Computed values

- rutile-type osmium(IV) oxide: vdW-DF3-opt2 total magnetic moment per atom 0.0 μ_B/atom
- AuCu3-type LuPt3: OFR2 total magnetic moment per atom 0.0 μ_B/atom
- In(OH)3 (indium trihydroxide) (space group No. 148), geometry optimized with r2SCAN: G0W0 from HSE06 theoretical lowest direct bandgap 6.28 eV [experiment: In(OH)3 (Im-3): band gap 5.15 eV]
- witherite (barium carbonate): PET-OMATPES (a learned potential that was trained on r2SCAN), at its own relaxed structure and not DFT's volume 15 Å3/atom [experiment: volume 15.23 Å³/atom (298 K, diffraction)]
- BiTeI (bismuth tellurium iodide) (space group No. 156): optB86b-vdW (remark: without LO-TO splitting) highest Γ-point phonon frequency 148 cm-1 [experiment: highest zone-centre phonon 150 cm⁻¹ (trigonal layered ambient-pressure phase, single crystal, polarised Raman spectroscopy)]
- LiCa3OsO6 (space group R-3c): r2SCAN+rVV10, corrected for spin-orbit coupling formation energy -2.6 eV per atom
- Li2In2GeS6 (space group No. 9): HSEsol lattice parameter a 12.150 Å, cell length b 7.089 Å, unit-cell parameter c 12.107 Å, lattice angle β 110.18 ° [experiment: a = 12.165, b = 7.084, c = 12.131 Å (single crystal, 296 K, single-crystal diffraction, on the paper's own axes)]
- BaYb2CuO5 (space group Pnma): DFT (r2SCAN) volume 13 Å3/atom [experiment: volume 13.28 Å³/atom (diffraction)]
- Ca3Al2Si3O12 (space group No. 230): r2SCAN+D3 G_iso 111 GPa, polycrystalline Young's modulus E 275 GPa, isotropic Poisson ratio ν 0.238, second-order elastic constant C11 334 GPa, second-order elastic constant C12 95.4 GPa, second-order elastic constant C13 95.4 GPa [experiment: shear modulus 106.9 GPa (grossular garnet, 300 K, isotropic average), Poisson's ratio 0.234 (295 K, Voigt-Reuss-Hill average of measured elastic constants), C11 322 GPa (295 K, Brillouin scattering), C12 91.2 GPa (grossular, garnet, single crystal, 298 K, 99 mol% grossular)]
- NaBrO3 (sodium bromate) (space group No. 198): hybrid DFT (HSE06) second-order elastic constant C33 51.2 GPa, second-order elastic constant C44 16.1 GPa, second-order elastic constant C66 16.1 GPa [experiment: C44 15 GPa (cubic, single crystal, 298 K)]
- orthorhombic molybdenum hemicarbide: rev-vdW-DF2 volume 12 Å3/atom
- CoTa2O6 (space group P42/mnm): r2SCANh lattice parameter a 4.735 Å, unit-cell parameter c 9.129 Å [experiment: a = 4.74, c = 9.18 Å (tetragonal, FeTa2O6 type)]
- barite-type plumbous sulfate: revPBE+D3 (remark: D3 may have made this false) theoretical lowest direct bandgap 4.29 eV
- Co2MnSn (space group No. 225): revPBE+D3 lattice parameter a 5.908 Å [experiment: a = 6.003 Å (powder XRD)]
- Ni2ZrSn (space group No. 225): vdW-DF2 volume 17 Å3/atom [experiment: volume 15.38 Å³/atom (diffraction)]
- Be (beryllium) (space group No. 194): PBE+D3 (remark: the same as without the splitting, since it has no polar mode) maximum phonon frequency at Γ with the non-analytical term correction 753 cm-1
- BaNd2ZnO5 (space group I4/mcm): r2SCAN+D4 total (electronic + ionic) dielectric constant 24 [experiment: static permittivity 22.6 (ceramic, at 8.9 GHz)]
- PbO-type iron monoselenide: BEEF-vdW theoretical bandgap energy 0.1 eV
- β-pyrochlore KOs2O6: HSE06+D3 site-resolved spin magnetic moment of Os 1.20 μ_B
- Gd(NO3)(OH)2 (space group No. 4): optB88-vdW volume 10 Å3/atom [experiment: volume 10.11 Å³/atom (296 K, diffraction)]
- hcp elemental magnesium (space group No. 194): hybrid DFT (HSE06) G_iso 20.8 GPa, polycrystalline Young's modulus E 52.7 GPa, isotropic Poisson ratio ν 0.266, second-order elastic constant C11 62.3 GPa, second-order elastic constant C12 26.1 GPa, second-order elastic constant C13 22.0 GPa [experiment: shear modulus 17.3 GPa (hcp, polycrystal), Young's modulus 45 GPa (hexagonal), Poisson's ratio 0.29 (hcp, polycrystal), C11 59.7 GPa (hcp, single crystal, 298 K), C12 25.6 GPa (single crystal, 298 K, adiabatic, ultrasonic pulse), C13 20.8 GPa (hcp, single crystal, 298 K)]
- B2 caesium bromide: r2SCAN+D4 theoretical bandgap energy 5.2 eV [experiment: band gap 7.3 eV (CsCl type, mostly low-temperature values)]
- alpha-zirconium monosilicide (space group No. 62): DFT (PBEsol) formation energy -1.0 eV per atom [experiment: formation enthalpy -0.802 eV/atom (FeB type, 298 K)]
- Ba2TiO4 (dibarium titanate) (space group No. 14): DFT (r2SCAN) cohesion energy 6.15 eV per atom